Calculated properties

TcCo (Pmma) | DFT (r2SCAN) | density: 10.59 g/cm^3 | cohesion energy: 5.45 eV/atom | DOS at the Fermi level: 0.685 per eV per atom
Bi13Sb2 (C2/m, monoclinic) | r²SCAN+rVV10 | calculated VBM–CBM gap: 0.00 eV
PbDy3B (Pm-3m, cubic), (210) face | DFT (PBEsol) | workfunction: 3.32 eV
ZnMg3O4 (Pm-3m, cubic) | DFT (r2SCAN) | V/N: 9.4 Å³/atom
Bi2AlGa (I-42d, tetragonal) | r²SCAN+rVV10 | V/N: 31.7 Å³/atom
MgSb2O6 (P42/mnm) | hybrid DFT (HSE06) | calculated smallest valence-to-conduction band separation at the same k-point: 3.30 eV | calculated band gap with SOC: 3.31 eV | density: 6.02 g/cm^3 | energy above the lowest-energy combination of other phases: -141 meV per atom [experiment: band gap 4.05 eV (powder, UV-vis diffuse reflectance), optical gap 4.3 eV (powder, optical), density 5.7 g/cm³ (bystromite, natural mineral)]
Pd6FeGd (Fm-3m, cubic), (331) face | DFT (r2SCAN) | surface formation energy: 1.57 J m⁻²
Lu2Be2CoGaO8 (P21/c) | DFT (r2SCAN) | calculated VBM–CBM gap: 2.21 eV